DFT results

## Al2AsSb (P3m1)
DFT-PBE results
volume: 26.7 Å³/atom

## Ti3Ir3GeSi2 (P-6), +2% biaxial strain in the (0001) plane, other dimensions held
DFT-PBE results
density of states within about 0.2 eV of the Fermi level: 0.824 states/eV per atom

## LiVF4 (P21/c)
PBE+U results
largest spin moment on one atom: 1.910 μB

## A15 Nb3Sb, (111)-plane biaxial strain: -1%
DFT-PBEsol results
density of states within about 0.2 eV of the Fermi level: 0.576 states/eV per atom
energy relative to the unstrained cell: 3.385 meV/atom
mean in-plane stress, positive in tension: -3.097 GPa

## BaTiO3 (Amm2)
hybrid DFT (HSE06) results
calculated smallest direct gap: 3.805 eV
expt.: BaTiO3 (P4mm): smallest direct gap = 3.05 eV (298 K, optical absorption)

## Ba2SnTiO6 (P4/mmm)
revPBE results
electron effective mass: 0.29 m_e

## MoCoCdAl9 (P-6m2)
LAK results
remark: doubtful
calculated band gap: 0.00 eV

## CuGa2O4 (Fd-3m)
revPBE results
remark: not the ground state
magnetic moment: 0.00 μB/atom

## YAl2Si2 (P-3m1), under uniaxial strain of +2.4% in the [1-100] direction
PET-OMat-S (machine-learned potential) results
energy relative to the unstrained cell: 3.306 meV/atom
uniaxial stress, positive in tension: 2.182 GPa

## MnP-type FeAs (Pnma), (010)-plane biaxial strain: -2.4%
DFT (LDA) results
remark: doubtful
density of states within about 0.2 eV of the Fermi level: 1.019 states/eV per atom

## CoNiGe4 (R-3m)
DFT-PBEsol results
formation energy: -0.23 eV/atom

## WMoS4 (P-6m2), at 2 GPa
GLLB-SC results
calculated band gap: 1.07 eV
expt.: WMoS4 (alloy, P63/mmc) at ambient pressure: band gap = 1.4 eV (photoluminescence at ambient conditions)

## Ga4AsN3 (Cm)
DFT-PBEsol results
density of states within about 0.2 eV of the Fermi level: 0.082 states/eV per atom

## GaAlSe3 (Cm)
DFT-PBEsol results
volume: 22.1 Å³/atom

## Zr2NO (R-3m), at 7.5 GPa
DFT-PBEsol results
volume: 11.5 Å³/atom

## KNa2AuO2 (I4mm)
PBE+D3(BJ) results
formation energy: -1.12 eV/atom

## BaCaFeNbO6 (F-43m), using the SrCaFeNbO6 cell parameters
DFT (r2SCAN) results
magnetic moment: 0.19 μB/atom

## Fe3CdSn (R3m), +0.75% biaxial strain in the (0001) plane
DFT-PBE results
density of states within about 0.2 eV of the Fermi level: 0.929 states/eV per atom
spin polarisation near the Fermi level: -43.55 %
largest spin moment on one atom: 2.266 μB
energy relative to the unstrained cell: 0.836 meV/atom
mean in-plane stress, positive in tension: 1.443 GPa

## TiTaSiGe (Pmmm), (001)-plane biaxial strain: -3%
DFT-PBEsol results
calculated band gap: 0.00 eV

## GaAlPAs (P3m1), (0001)-plane biaxial strain: +1%
GFN1-xTB (tight binding) results
volume: 22.8 Å³/atom

## CeB6 (Pm-3m), +0.5% uniaxial strain along [111]
DFT-PBE results
remark: doubtful
density of states within about 0.2 eV of the Fermi level: 0.757 states/eV per atom
spin polarisation near the Fermi level: 68.68 %

## TiMo5 (P4/mmm)
CHGNet 0.3.0 (machine-learned potential) results
volume: 15.9 Å³/atom

## LiOH (P21/m)
PBE+D3(BJ) results
lowest optical phonon at the zone centre (negative if imaginary): 191.8 cm⁻¹
mean electronic relative permittivity: 2.673
long-wavelength refractive index (mean over directions): 1.635
expt.: LiOH (P4/nmm): refractive index = 1.464 (at 589 nm)

## BiGa (Fm-3m)
DFT-PBE results
calculated band gap: 0.00 eV

## Sr2ZrRuO6 (I4/m), at 4.5 GPa
DFT-PBEsol results
magnetic moment: 0.20 μB/atom

## CoAg2Cu2 (R3m), (0001)-plane biaxial strain: +1%
EAM (force field) results
energy relative to the unstrained cell: 1.789 meV/atom
mean in-plane stress, positive in tension: 1.980 GPa

## NaAgCl2 (P4/mmm)
DFT (r2SCAN) results
volume: 21.4 Å³/atom

## rutile NbO2
PET-OMat-S (machine-learned potential) results
remark: without LO-TO splitting
highest zone-center phonon: 672 cm-1

## AuGaTe2 (P-3m1)
PET-OMat-S (machine-learned potential) results
volume: 25.7 Å³/atom

## PtZnO2 (P4/nmm), -2.25% biaxial strain in the (001) plane
SCAN results
electron effective mass: 0.50 m_e

## PtNi3Ge4 (P4/mmm)
DFT-PBEsol results
volume: 13.3 Å³/atom

## BiFeO3 (P4mm)
hybrid DFT (HSE06) results
magnetic moment: 0.00 μB/atom
expt.: BiFeO3 (perovskite): saturation moment per atom = 0.01 μB (in a saturating field, 5 K, weak ferromagnetism of canted antiferromagnet, epitaxial film, SQUID magnetometry)